Computed values

[SCAN] Sn2CGe in P3m1: electronic DOS in a window of about ±0.2 eV centered on the Fermi energy = 0.200 states/eV per atom, Fermi-surface average of vF = 3.963 10⁵ m/s
[DFT (PBEsol)] gallium niobate in Cmmm, (010)-oriented surface, 10.0 Å film: mean NN distance = 1.948 angstrom, extent of the slab's atomic coordinates along the surface normal = 9.157 angstrom, shortest interatomic distance = 1.907 angstrom
[DFT (PBEsol)] PdNiSi in Amm2 (remark: without LO-TO splitting): highest-frequency Γ mode without LO–TO splitting = 413 cm-1
[WC] Sn2SeS in P4/mmm: highest Γ-point phonon frequency of the simulation cell = 104.5 cm-1
[HSE06@PBE] zirconium tetrachloride in P2/c: calculated band gap = 5.18 eV
[DFT (PBEsol)] RbFe2As2 in I4/mmm, (101) surface, 7.2 Å film: electronic DOS in a window of about ±0.2 eV centered on the Fermi energy = 0.825 states/eV per atom, largest atomic spin magnetic moment = 2.158 Bohr magnetons
[WC] beta-beryllium oxide, (100)-oriented surface, 11.5 Å film: ionization energy = 6.68 eV
[MACE-MPA-0 (machine-learned potential)] Li4SrN2 in I41/amd: Hill shear modulus = 25.33 GPa, VRH-averaged elastic modulus E = 65.03 GPa, C11 = 112.1 GPa, C12 = 15.44 GPa, C13 = 22.67 GPa, C33 = 105.2 GPa
[DFT (PBE)] hcp aluminum in P63/mmc, neutral Al vacancy, 48-atom cell (remark: doubtful): electronic DOS in a window of about ±0.4 eV centered on the Fermi energy = 0.424 states/eV per atom
[hybrid DFT (HSE06)] SrCaTi2O6 in I-42m, (100)-oriented surface, 8.1 Å film: ionization energy = 7.16 eV
[SevenNet-l3i5 (machine-learned potential)] MgZnCdO3 in Cm: V/N = 13.8 Å^3/atom
[DFT (PBE)] Ga2Al3AsSb4 in Imm2 (remark: without LO-TO splitting): highest-frequency Γ mode without LO–TO splitting = 333 cm-1
[DFT (PBEsol)] MgZn3O4 in Cm, (010)-oriented surface, 4.9 Å film: EA = 3.96 eV
[SevenNet-l3i5 (machine-learned potential)] TiMoN2 in P-3m1, (10-10) surface, 5.0 Å film: surface energy σ = 1.07 J/m²
[revPBE] B2 cesium chloride, (110)-oriented surface, 14.4 Å film: ionization energy = 5.31 eV [experiment: CsCl (Pm-3m): ionisation energy 7.71 eV (photoelectric threshold)]
[DFT (r2SCAN)] Ti2SiGe in C2/m: lattice parameter a = 5.746 angstrom, lattice parameter b = 7.532 angstrom, lattice constant c = 2.871 angstrom, conventional-cell β = 101.1 degrees
[DFT (PBE)] Ag2Tl2AsCl in Pmn21, (100)-oriented surface, 4.6 Å film: calculated lowest direct bandgap = 1.282 eV
[DFT (PBEsol)] NaGa4, slab model of the (100) surface, about 8 Å thick, with In for the outermost Ga: calculated band gap = 0.00 eV
[DFT (PBEsol)] Mn3Ge in Pm-3m, (111)-oriented surface, 4.1 Å film: surface energy σ = 1.95 J/m²
[SevenNet-l3i5 (machine-learned potential)] α-Sn in Fd-3m: V/N = 36.8 Å^3/atom [experiment: volume 34.19 Å³/atom (diffraction)]
[DFT (PBE)] PbGe in F-43m, (110)-oriented surface, 13.7 Å film: work function Φ = 4.26 eV
[vdW-DF-C09] Li4AlTaO6 in Amm2, (010)-oriented surface, 15.5 Å film (remark: doubtful: it includes the strain energy of another functional's geometry): surface energy σ = 0.79 J/m²
[DFT (PBEsol)] Sn4As3 in R-3m, (10-11)-oriented surface, 10.6 Å film: surface energy σ = 0.58 J/m²
[PET-MAD-S 1.6 (machine-learned potential)] Nb3CN2 in Immm: V/N = 11.1 Å^3/atom
[DFT (r2SCAN)] ceria (CeO2), neutral Cu interstitial defect, 24-atom cell, Ce-rich (remark: doubtful: it includes the strain energy of another functional's geometry): E_form = 3.09 eV
[DFT (PBE)] Sc3InAlN5 in I4mm, (110)-oriented surface, 8.9 Å film: calculated lowest direct bandgap = 0.860 eV
[DFT (PBE)] In2CS in R3m, (11-20) surface, 9.6 Å film: EA = 4.45 eV
[MACE-MPA-0 (machine-learned potential)] Mg3ZnO4 in Cmmm: formation energy per atom = -2.49 eV atom⁻¹
[DFT (PBEsol)] polar orthorhombic zirconia, (100)-oriented surface, 7.9 Å film (remark: doubtful: the cells may differ in a second way, such as a distortion that only some of them made, so their differences needn't come from the stated change): surface energy σ = 1.36 J/m² [experiment: ZrO2 (monoclinic, P21/c): mean surface energy 1.9 J/m² (surface enthalpy, derived from experimental data)]
[DFT (LDA)] PbSn4Se5 in I4/mmm, (110) surface, 6.0 Å film: EA = 3.67 eV
[DFT (PBEsol)] antifluorite sodium oxide: compression modulus = 49 GPa [experiment: bulk modulus 55.6 GPa (synchrotron powder X-ray diffraction in a diamond anvil cell)]
[DFT (PBE)] NaGeNO in Pca21, (100)-oriented surface, 14.0 Å film (remark: doubtful: it includes the strain energy of another functional's geometry): surface energy σ = 0.97 J/m²